{"formula": "GaCrB2O6", "sg": "R-3, no. 148", "xc": "PBEsol", "single-crystal elastic constant C44 [GPa]": 100.3, "maximum spin magnetic moment on a single atom [Bohr magnetons]": 2.804, "spin-orbit-induced magnetic anisotropy energy (positive for an easy axis) [meV atom⁻¹]": -0.007, "magnetocrystalline anisotropy constant K (K > 0 for an easy axis) [MJ/m³]": -0.132, "orbital magnetic moment of the most magnetic element [Bohr magnetons]": -0.031, "Poisson's ratio (Voigt–Reuss–Hill average)": 0.268}
{"formula": "Pb4SSe2Te", "sg": "R-3m", "case": "R3m order with 40% unlike pairs", "xc": "HSE06", "average volume per atom [Å³ per atom]": 29.9}
{"formula": "IrLu3O6", "sg": "R-3, no. 148", "xc": "PBEsol", "calculated minimum direct band gap [eV]": 2.075}
{"formula": "HgNa", "sg": "Pm-3m, no. 221", "case": "at p = 4 GPa", "xc": "LDA", "average volume per atom [Å³ per atom]": 20.0, "experimental value": "HgNa (Cmcm) at ambient pressure: volume 25.26 Å³/atom (diffraction)"}
{"formula": "CaLa2SiO6", "sg": "R-3", "xc": "PBEsol", "elastic-constant Debye temperature T_D [K]": 443.1}
{"formula": "Be2CuAlTe4", "sg": "I-42m", "xc": "HSE06", "bulk modulus B [GPa]": 56}
{"formula": "Nb8Re", "sg": "I4/mmm", "case": "at 12 GPa", "xc": "GAM", "average volume per atom [Å³ per atom]": 16.7}
{"formula": "Ag3Rb2CsAs2", "sg": "R-3m, no. 166", "case": "(0001) in-plane biaxial strain of -4.5%", "xc": "PBEsol", "calculated minimum direct band gap [eV]": 0.843}